monoclinic HfZr3Ni4Ga2Sb2 (space group C2)
functional: PBEsol
mixing enthalpy with respect to I-42d Zr2Ni2GaSb and I-42d Hf2Ni2GaSb: 0.242 meV per atom

Sr4Ag (space group I4/m)
functional: PBEsol
formation energy: -0.07 eV per atom

orthorhombic Mg2CdS2Se (100) surface (space group Cmc2_1), d_slab = 12.3 Å
functional: PBEsol
CBM depth below vacuum: 3.70 eV

Y2SbTe (space group P4/mmm), (110) surface, 9.2 Å film
functional: HSE06
remark: doubtful
density of electronic states g(E) within roughly 0.2 eV on either side of the Fermi level: 0.316 states/eV per atom

hexagonal Au2Ag7 (10-10) surface (space group P-62m), d_slab = 13.7 Å
functional: HSE12s
density of electronic states g(E) within roughly 0.2 eV on either side of the Fermi level: 0.263 states/eV per atom

tetragonal Ti3WNi2 (110) surface (space group P4/mmm), d_slab = 6.6 Å
functional: r2SCAN
surface energy per unit area: 2.28 J m-2

tetragonal Au5Ag (space group P4/mmm), Pt_Ag, 1 of 4 replaced
functional: r2SCAN+rVV10
density of electronic states g(E) within roughly 0.4 eV on either side of the Fermi level: 0.283 states/eV per atom

tetragonal CsRbBr2F2 (100) surface (space group I4mm), d_slab = 10.4 Å
functional: HSE06
computed VBM–CBM gap: 3.39 eV

orthorhombic Li2FeSiO4 (space group Pmn2_1), Sb_Fe, 1 of 4 replaced
functional: r2SCAN+rVV10
total spin moment per cell: 11 μ_B
largest local magnetic moment (spin contribution): 3.215 μ_B

trigonal MgZn2P2 (11-20) surface (space group P-3m1), d_slab = 7.8 Å
functional: HISS
ionization potential (IP): 5.16 eV

tetragonal Sc4AsTe3 (space group I4/mmm), P_Te (site 1 of 2), 1 of 12 replaced
functional: PBEsol
energy of substitution: -0.70 eV

9R-BaGeO3 (space group R-3m)
functional: r2SCAN
electron effective mass m*: 0.34 m_e

Ti2Co7 (space group Fmmm), (001) surface, 11.6 Å film
functional: EAM (force field)
surface energy per unit area: 1.67 J m-2

Mg3Zn8Sn (space group P3m1), neutral Zn-on-Mg antisite (next to 3 Mg, 1 Sn and 12 Zn), 36-atom cell
functional: r2SCAN+D3(BJ)
density of electronic states g(E) within roughly 0.4 eV on either side of the Fermi level: 0.263 states/eV per atom

Pd5BiSe2 (space group I4/mmm), sheet, 1 layer
functional: HSE06+D3(BJ)
work function Φ: 4.94 eV

Cu3Nb2O8 (space group P-1)
functional: vdW-DF2
remark: not the ground state
density of electronic states g(E) within roughly 0.4 eV on either side of the Fermi level: 0.343 states/eV per atom
DOS spin polarization near EF: -15.49 %
largest local magnetic moment (spin contribution): 0.522 μ_B
observed: ordered moment 0.69 μB (triclinic, polar helicoidal magnetic phase, powder, for Cu, 1.6 K)

Mg2NbRh4In (space group P4/mmm), neutral Rh vacancy, 32-atom cell, from the pure elements
functional: r2SCAN+SOC
remark: doubtful: it includes the strain energy of another functional's geometry
E_form: 2.04 eV

trigonal MgCd4ZnTe6 (space group P3m1), Tl_Cd (site 3 of 4), 1 of 12 replaced
functional: r2SCAN
remark: doubtful
computed largest gap near EF: 0.678 eV

orthorhombic AuHS (space group Aem2), two-dimensional structure, number of layers: 2
functional: vdW-DF3-opt2
ionization potential (IP): 4.77 eV

rhombohedral CoNiSn4 (11-20) surface (space group R-3m), d_slab = 8.7 Å
functional: HISS
work function Φ: 4.82 eV

monoclinic LaZr2NbO8 (space group C2), V_O⁰ (3-fold site), 24-atom cell, μi = μi(pure element)
functional: TM
remark: doubtful: it includes the strain energy of another functional's geometry
E_form: 5.25 eV

trigonal AlB2As3 (space group P3m1), V_Al⁰, 54-atom cell, μi = μi(pure element)
functional: r2SCAN
remark: doubtful
E_form: 1.22 eV

YAsS4 (space group P-1), sheet, 1 layer
functional: HSE12
CBM depth below vacuum: 4.45 eV

triclinic ordered Sn0.2Ge0.4Si0.4 (space group P-1)
functional: HSE06
computed largest gap near EF: 0.769 eV
computed ε(lowest unoccupied) − ε(highest occupied): 0.769 eV

rhombohedral MgLa2SiO6 (space group R-3)
functional: TASK
computed largest gap near EF: 5.257 eV
computed ε(lowest unoccupied) − ε(highest occupied): 5.257 eV

andalusite (Al2SiO5)
functional: DD-r2SCANH
computed largest gap near EF: 9.134 eV
computed ε(lowest unoccupied) − ε(highest occupied): 9.134 eV
observed: band gap 9.2 eV (andalusite, 300 K, normal-incidence specular reflectance)

monoclinic HgZnSSe (010) surface (space group Pm), d_slab = 14.1 Å
functional: HSE06
computed VBM–CBM gap: 1.78 eV

trigonal SrSiV2O8 (space group P-3)
functional: HSE06
computed VBM–CBM gap: 4.51 eV

Mg4PdZn2 (space group R-3m), In substituting for Mg (7-fold site), 1 in 16
functional: PBEsol
density of electronic states g(E) within roughly 0.4 eV on either side of the Fermi level: 0.331 states/eV per atom

trigonal Hf5Si4 (space group P-31m), V_Si⁰ (8-fold site), 54-atom supercell, Si-rich conditions
functional: rMS-RPBEl
remark: doubtful: it includes the strain energy of another functional's geometry
E_form: 0.78 eV

BaSr2Ca3 (space group P4/mmm)
functional: HSE06
density of electronic states g(E) within roughly 0.2 eV on either side of the Fermi level: 1.195 states/eV per atom

In3Ga2P5 (space group I-4m2), (100) surface, 4.0 Å film
functional: HSE06
CBM depth below vacuum: 3.53 eV